We ran GW (G0W0@PBEsol) on tin diiodide (space group P3m1) and found that its calculated smallest direct gap is 2.549 eV. Measurements on SnI2 (layered 2H-PbI2 type (1T) monolayer, P-3m1) find a band gap of 2.9 eV (monolayer, film, scanning tunnelling spectroscopy). When K₂ThSnS₄ (space group P2/m) is calculated with PBEsol, the calculated smallest direct gap is 1.554 eV. We ran PBEsol on ScIn₆GaN₈ (space group P3m1) and found that its calculated smallest direct gap is 0.257 eV. We ran HSE06 on lead(IV) oxide (space group Pnnm) (at 4.5 GPa) and found that its calculated smallest direct gap is 0.735 eV. We ran r2SCAN on WAlO₄ (space group C2/m) and found that its calculated smallest direct gap is 1.454 eV. When Ba4Li3AgAs4 (space group Imm2) (on the lattice of Ba4Li3AgP4) is calculated with TASK, the calculated smallest direct gap is 1.749 eV. We ran r2SCAN on In₂AlPAs₂ (space group P3m1) and found that its calculated smallest direct gap is 0.993 eV. We ran evGW0@r²SCAN on Ba₃NiO₄ (space group I4/mmm) and found that its calculated smallest direct gap is 2.518 eV. When Ga3AlSb4 (space group Amm2) (+2.4% uniaxial strain along [001], other dimensions held) is calculated with HSE06, the calculated smallest direct gap is 0.680 eV, the energy relative to the unstrained cell is 4.466 meV/atom and the uniaxial stress, positive in tension is 2.032 GPa. When ScAl₅N₆ (space group P3m1) (+3% biaxial strain in the (0001) plane) is calculated with LDA, the calculated smallest direct gap is 3.036 eV. When ScGaAl₂N₄ (space group R3m) is calculated with LDA, the calculated smallest direct gap is 2.915 eV. When K₂YO₆I (space group Fm3̄m) (+3% biaxial strain in the (001) plane, other dimensions held) is calculated with DD-PBE0, the calculated smallest direct gap is 5.176 eV.